Formula	Symmetry	Case	Theory	Remark	Result	experimental value
Cs2KGaF6	Fm-3m	+3% uniaxial strain along [001], other dimensions held	PET-OMat-S+D3(BJ) (machine-learned potential)	-	ΔE vs. the undeformed cell 3.186 meV per atom; uniaxial normal stress (compression negative) 1.695 GPa	-
La2Si2O7	C2/m	-	PBEsol	-	heat of formation -3.27 eV per atom	-
Ga5MgPt4	Cm	uniaxially strained by -1% along [001]	r2SCAN	-	D(E) averaged from about 0.2 eV below to about 0.2 eV above EF 0.240 states/eV per atom; ΔE vs. the undeformed cell 0.710 meV per atom; uniaxial normal stress (compression negative) -1.286 GPa	-
In4AuIrBa2	Amm2	-	r2SCAN	-	crystal density 8.458 g/cm^3; ⟨dNN⟩ 2.918 Å; lattice parameter a 8.104 Å; length of lattice vector b 4.541 Å; average distance from the Au site to its 9 nearest neighbors 3.069 Å	-
Cu6Ni	C2/m	uniaxially strained by +0.75% along [010]	HSE12	-	calculated band gap Eg 0.00 eV	-
Hf4N5	C2/m	-	N12	-	D(E) averaged from about 0.2 eV below to about 0.2 eV above EF 0.177 states/eV per atom	-
Ag5Ge	R32	-	optB88-vdW	-	atomic volume 17.9 Å³/atom	-
MoCdF6	R-3	-0.8% (0001) biaxial strain	PET-OMat-S (machine-learned potential)	doubtful: it relaxed to a cell whose proportions differ from the given one's by over 8%	atomic volume 16.7 Å³/atom	-
Cd3AlGa2Bi3Te3	Cc	-	LDA	doubtful: it includes the strain energy of another functional's geometry	total energy with respect to the Cm configuration with 67% unlike-atom pairs -0.179 meV per atom	-
CdSr2O2I2	C2/m	-	vdW-DF3-opt2	-	calculated min. direct gap 3.041 eV	-
21R-SiC	-	uniaxially strained by -1% along [1-100]	PBEsol	-	lattice parameter a 3.060 Å; c 52.94 Å; crystal density 3.238 g/cm^3; ⟨dNN⟩ 1.877 Å; shortest Si nearest-neighbour distance 1.876 Å; largest Si–ligand distance in the first coordination shell 1.893 Å	unstrained SiC (21R, R3m): a = 3.073, c = 52.78 Å; unstrained SiC (4-layer polytype, P63mc): density 3.18 g/cm³ (ceramic, sintered, mixed 4H/6H, powder with 0.38 wt% O)
LiGe6	Cmcm	-	PET-OMat-S (machine-learned potential)	-	lowest q = 0 optical phonon frequency ν_opt (minus sign if imaginary) -119.0 cm⁻¹	-
C18H4Cl4P4S4	P-1	-	r2SCAN+D3(BJ)	-	atomic volume 15.2 Å³/atom	-
InAgTe2	I-42d	-	PET-OMAD-S+D3(BJ) (machine-learned potential)	-	atomic volume 31.9 Å³/atom	volume 33.02 Å³/atom (diffraction)
Pb4GeS2Se3	R-3m	-0.5% (11-20) biaxial strain	SevenNet-l3i5 (machine-learned potential)	-	ΔE vs. the undeformed cell 0.374 meV per atom; half-trace of the in-plane stress tensor (compression negative) -0.440 GPa	-
Cr4W4Ta	I4/mmm	at 3 gigapascals	HSE06	-	calculated band gap Eg 0.00 eV	-
ReTe2	P-6m2	-	optB88-vdW	-	D(E) averaged from about 0.2 eV below to about 0.2 eV above EF 0.799 states/eV per atom	-
Cd6Hg2S7Se	P3m1	-	SCAN+rVV10	-	me* 0.09 m_0	-
C9H11NO3	P1	-	TASK	-	me* 2.79 m_0	-
MoNbTe4	Amm2	uniaxially strained by -0.8% along [100]	HSE06	-	D(E) averaged from about 0.2 eV below to about 0.2 eV above EF 0.381 states/eV per atom	-
RuLa3Mg	Pm-3m	-	r2SCAN	-	atomic volume 33.8 Å³/atom	-
ZnAl2O4 spinel	Fd-3m	+1.5% shear strain between [001] and [110]	MN12-SX	-	calculated band gap Eg 5.91 eV	-
InMn4Zr	F-43m	moments aligned in the same direction	LDA	-	magnetic moment per atom 0.00 Bohr magnetons per atom	-
ReRbF6	Fm-3m	-	PBEsol	-	atomic volume 25.5 Å³/atom	-